Calculations on GaAlB2Sb4 (space group Cm) with DFT-r2SCAN yield a volume per atom of 23.2 Å³ per atom. Calculations on CaMo2O4 (space group I41/amd) with DFT-r2SCAN yield a volume per atom of 12.0 Å³ per atom. With DFT-HSE06, we obtain for HfAuCu₄ (space group F4̄3m) (at 4 gigapascals) a volume per atom of 13.6 Å³ per atom. Calculations on Na₂InAlSeS₃ (space group P1) with r2SCAN+SOC yield a volume per atom of 25.3 Å³ per atom. Calculations on InAl3BP5 (space group R3m) with DFT-PBEsol yield a volume per atom of 19.6 Å³ per atom. Calculations on Ta₃NbAs₂P₂ (space group Cm) with PET-MAD-S 1.6 (machine-learned potential) yield a volume per atom of 16.6 Å³ per atom. With DFT-HSE06, we obtain for InGa₃S₄Te₂ (space group P1) a volume per atom of 27.5 Å³ per atom. Calculations on Cd2Mg5Te7 (space group R3m) with DFT (LDA) yield a volume per atom of 33.2 Å³ per atom. With MEAM (force field), we obtain for D03 Fe₃Al (+2.4% equibiaxial strain in (111)) a volume per atom of 12.4 Å³ per atom. With HISS+SOC, we obtain for Al₅P₂AsSb₂ (space group R3m) a volume per atom of 24.1 Å³ per atom. With SevenNet-0 (machine-learned potential), we obtain for HfGeSe₄ (space group I4₁/a) (uniaxially strained by +1.2% along [100]) a volume per atom of 23.3 Å³ per atom. With SevenNet-l3i5 (machine-learned potential), we obtain for PNSe (space group P3₂) a volume per atom of 19.1 Å³ per atom. Calculations on SiSn (space group Cm) with r2SCAN+SOC yield a volume per atom of 26.9 Å³ per atom. With DFT-PBEsol, we obtain for Sn2Si3C4Ge (space group R3m) (at 4.5 GPa) a volume per atom of 13.9 Å³ per atom. When unstrained RhIn (Pm-3m) is measured, the volume is 16.32 Å³/atom (diffraction). With DFT (LDA), we obtain for CsCl-type RhIn (-0.8% equibiaxial strain in (110)) a volume per atom of 15.8 Å³ per atom. With DFT-PBEsol, we obtain for Ca7MgSeSTe6 (space group Pm) a volume per atom of 35.4 Å³ per atom. Calculations on ZrGaSi₂ (space group I4/mmm) with DFT-r2SCAN yield a volume per atom of 16.1 Å³ per atom. With DFT (LDA), we obtain for Sn₂PbSi₅ (space group P4̄2m) (uniaxially strained by -2.25% along [001]) a volume per atom of 24.3 Å³ per atom. Calculations on ZrPt₂Zn (space group P4/mmm) with DFT-r2SCAN yield a volume per atom of 16.3 Å³ per atom. With MACE-MPA-0 (machine-learned potential), we obtain for Ti₃TaGa₂N₂ (space group P3m1) a volume per atom of 13.3 Å³ per atom. With LAK, we obtain for SrScAs (space group P4/nmm) a volume per atom of 30.4 Å³ per atom. Calculations on Hf₅AlN₄ (space group I4/m) (at 6 gigapascals) with DFT-HSE06 yield a volume per atom of 12.8 Å³ per atom. With DFT-PBEsol, we obtain for WSn (space group P6/mmm) a volume per atom of 21.0 Å³ per atom. Calculations on LiCaN (space group P4₂/mmc) with PET-MAD-S 1.6 (machine-learned potential) yield a volume per atom of 15.3 Å³ per atom.